| Crystal | Symmetry | Case | experiment | Theory | Remark | Volume [Å³ per atom] |
|---|---|---|---|---|---|---|
| Ca2O8TeW | I-4 | (100) biaxial strain, ε = -3% | - | r²SCAN | - | 12.7 |
| FeSi-type RuSi | P213 | - | - | MACE-MPA-0 (machine-learned potential) | - | 13.2 |
| Ba2HfO6Ru | Fm-3m | under uniaxial strain of +1.5% in the [001] direction | - | r²SCAN | - | 13.7 |
| Nb | Im-3m | (001) biaxial strain, ε = -1% | unstrained Nb (Im-3m): volume = 18.07 Å³/atom (diffraction) | SevenNet-l3i5 (machine-learned potential) | - | 18.2 |
| CaSO4 | F-43m | at 2 GPa | CaSO4 (Cmcm) at ambient pressure: volume = 12.63 Å³/atom (diffraction) | SCAN | - | 24.4 |
| CrFeHgZn | P4mm | at 4 GPa | - | PBEsol | not the ground state | 14.2 |
| Al4GaInSb6 | P3m1 | (0001) biaxial strain, ε = -0.8% | - | PET-OMat-S (machine-learned potential) | - | 30.8 |
| Bi3Sb2Te5 | R-3m | under uniaxial strain of +1% in the [0001] direction | - | PET-OMAD-S (machine-learned potential) | - | 31.2 |
| CN3Zr4 | Pm-3m | - | - | PBEsol | - | 12.0 |
| C5Si4Ti | R3m | - | - | LDA | - | 10.7 |
| Al2Cu3S6 | R3 | - | - | PBEsol | - | 18.7 |
| Cd3SSeTe | P3m1 | - | - | PBEsol | - | 28.9 |
| GeSi7 | Pmm2 | at p = 1 GPa | - | LDA | - | 19.6 |
| Bi2Mg | P6/mmm | - | - | r²SCAN | - | 29.9 |
| Cu2Pt | P-3m1 | - | - | PET-OMAD-S (machine-learned potential) | - | 12.8 |
| B2Ru | Pmmn | under uniaxial strain of +1% in the [001] direction | unstrained B2Ru (Pmmn): volume = 8.97 Å³/atom (diffraction) | PBEsol | - | 8.9 |
| Ni2Si2Y | I4/mmm | under uniaxial strain of +1.6% in the [100] direction | unstrained Ni2Si2Y (I4/mmm): volume = 14.97 Å³/atom (diffraction) | r²SCAN | - | 14.9 |
| HfSSe | C2/m | at p = 4.5 GPa | - | PBE+D3(BJ) | - | 20.9 |
| C4NbWZr2 | C2/m | under uniaxial strain of -1.2% in the [100] direction | - | PBEsol | - | 11.5 |
| CuGaO8W2 | C2/c | (100) biaxial strain, ε = -1% | - | PBEsol | - | 10.6 |
| Hf5VC4 | P-3m1 | - | - | MACE-MPA-0 (machine-learned potential) | - | 14.5 |
| LiSbO2 | P4mm | - | - | rev-vdW-DF2 | - | 14.6 |
| Cl3CsCu2 | Cmcm | (001) biaxial strain, ε = +1.5% | unstrained Cl3CsCu2 (Cmcm): volume = 26.32 Å³/atom (diffraction) | PBEsol | - | 26.0 |
| Rh | Fm-3m | - | volume = 13.75 Å³/atom (diffraction) | vdW-DF-cx | - | 13.6 |